First-principles data

LaRh6Si3Sb in P-6m2, neutral Si vacancy, 33-atom cell; DFT-r2SCAN; density of states within about 0.4 eV of the Fermi level 0.414 states/eV per atom
trigonal MnCoGe in #157; vdW-DF2; density of states within about 0.4 eV of the Fermi level 0.765 states/eV per atom; spin polarisation near the Fermi level -25.00 %; largest spin moment on one atom 2.955 μB; vs measured: MnCoGe (hexagonal Ni2In-type, P63/mmc): ordered moment 2.4 μB (for Mn, NMR)
Ti2SiAs3 in P-4m2, neutral Si vacancy, 24-atom cell; DFT-HSE06; density of states within about 0.4 eV of the Fermi level 0.266 states/eV per atom
orthorhombic VW3Se8 in #25, neutral vacancy on the tungsten sublattice (site 3 of 3), 24-site supercell; DFT (LDA); density of states within about 0.4 eV of the Fermi level 0.631 states/eV per atom; largest spin moment on one atom 0.002 μB
cubic Ta3Mo5 in #229; r2SCAN+SOC; density of states within about 0.4 eV of the Fermi level 0.554 states/eV per atom
YRu4Sn6 in I-42m, Si substituting for Sn (site 1 of 2), 1 in 18; DFT-r2SCAN; density of states within about 0.4 eV of the Fermi level 0.532 states/eV per atom
tetragonal Ca4CuGa in #97, neutral oxygen at an interstitial site, 24-site supercell; DFT-r2SCAN; density of states within about 0.4 eV of the Fermi level 0.748 states/eV per atom
tetragonal YbCuAs2 in #129, tin substituting for arsenic (8-fold site), 1/16 substitution; SOGGA; density of states within about 0.4 eV of the Fermi level 0.225 states/eV per atom
trigonal Hf3Zr3ZnBi2 in #157; r2SCAN+SOC; density of states within about 0.4 eV of the Fermi level 0.572 states/eV per atom
tetragonal CrGaAl2 in #139, neutral chromium-on-gallium antisite, 32-site supercell; DFT-HSE06; density of states within about 0.4 eV of the Fermi level 0.257 states/eV per atom; spin polarisation near the Fermi level 7.61 %; net spin moment of the cell 3.491 μB; largest spin moment on one atom 3.671 μB
tetragonal ScNbPd6 in #123, neutral niobium-on-scandium antisite, 32-site supercell; AM05; density of states within about 0.4 eV of the Fermi level 0.778 states/eV per atom
orthorhombic Y5Ru2Ga in #69, indium substituting for gallium, 1/4 substitution; N12; density of states within about 0.4 eV of the Fermi level 0.809 states/eV per atom
orthorhombic YScIr in #62; DFT-PBEsol; density of states within about 0.4 eV of the Fermi level 0.963 states/eV per atom; shear modulus (Hill average) 17.48 GPa; Young's modulus (Hill average) 49.49 GPa; Poisson's ratio (Hill average) 0.416; longitudinal speed of sound in a polycrystal 3.779 km/s; transverse speed of sound in a polycrystal 1.434 km/s
URuSn in P31m, Al substituting for Sn, 1 in 9; LDA (VWN); density of states within about 0.4 eV of the Fermi level 1.939 states/eV per atom; spin polarisation near the Fermi level 53.52 %; net spin moment of the cell 11.28 μB; largest spin moment on one atom 1.420 μB
Sc3S2 in R-3m, neutral Ar interstitial, 35-atom cell; DFT-r2SCAN; density of states within about 0.4 eV of the Fermi level 0.612 states/eV per atom
TaMoIr2Co4 in Amm2, Re substituting for Mo, 1 in 4; DFT-r2SCAN; density of states within about 0.4 eV of the Fermi level 0.627 states/eV per atom; spin polarisation near the Fermi level -15.33 %; net spin moment of the cell 13.25 μB; largest spin moment on one atom 1.272 μB
trigonal TiMo3S2Te6 in #156, bismuth substituting for tellurium (site 1 of 6), 1/24 substitution; DFT-HSE06; density of states within about 0.4 eV of the Fermi level 0.180 states/eV per atom
KCuFCl2 in I4/mcm; HSEsol; density of states within about 0.4 eV of the Fermi level 0.149 states/eV per atom
tetragonal Ag2CuTiS4 in #121, scandium substituting for titanium, 1/4 substitution; SG4; density of states within about 0.4 eV of the Fermi level 0.628 states/eV per atom
trigonal CaMg8Y3 in #156, neutral vacancy on the yttrium sublattice (next to 12 Mg and 4 Y), 36-site supercell; r2SCAN+rVV10; density of states within about 0.4 eV of the Fermi level 0.833 states/eV per atom
Ti3Bi in C2; r2SCAN+D3(BJ)-ATM; density of states within about 0.4 eV of the Fermi level 0.977 states/eV per atom
HfGe in Fm-3m, As substituting for Ge, 1 in 16; N12; density of states within about 0.4 eV of the Fermi level 0.289 states/eV per atom
cubic YbCu4Cd in #216; DFT (LDA) (remark: doubtful); density of states within about 0.4 eV of the Fermi level 0.483 states/eV per atom
Sr2IrZn7 in P-4m2, neutral Sr vacancy, 30-atom cell; DFT-HSE06; density of states within about 0.4 eV of the Fermi level 0.414 states/eV per atom
cubic Fe2Rh6B in #225, gallium substituting for boron, 1/4 substitution; DFT-PBEsol; density of states within about 0.4 eV of the Fermi level 0.964 states/eV per atom; spin polarisation near the Fermi level -5.55 %; net spin moment of the cell 32.91 μB; largest spin moment on one atom 3.302 μB
orthorhombic MnAl2 in #63; DFT-HSE06 (remark: not the ground state); density of states within about 0.4 eV of the Fermi level 0.381 states/eV per atom; spin polarisation near the Fermi level -15.98 %; largest spin moment on one atom 3.977 μB
TaGeTe4, 2D slab; HISS; density of states within about 0.4 eV of the Fermi level 0.300 states/eV per atom
tetragonal YScAgCu in #99, cadmium substituting for copper, 1/8 substitution; DFT-HSE06; density of states within about 0.4 eV of the Fermi level 0.583 states/eV per atom
tetragonal Hf2Pt9Ga in #123, neutral vacancy on the platinum sublattice (site 2 of 4), 24-site supercell; r2SCAN+SOC; density of states within about 0.4 eV of the Fermi level 0.369 states/eV per atom
monoclinic Rh2CuAl8 in #12, silicon substituting for aluminum (13-fold site), 1/24 substitution; OFR2; density of states within about 0.4 eV of the Fermi level 0.269 states/eV per atom
tetragonal Ba2Au4In3Sb in #115, neutral vacancy on the gold sublattice (site 1 of 3), 30-site supercell; DFT-HSE06; density of states within about 0.4 eV of the Fermi level 0.419 states/eV per atom
tetragonal ordered CaIrGe0.5Si0.5 in #99; DFT-PBEsol; density of states within about 0.4 eV of the Fermi level 0.482 states/eV per atom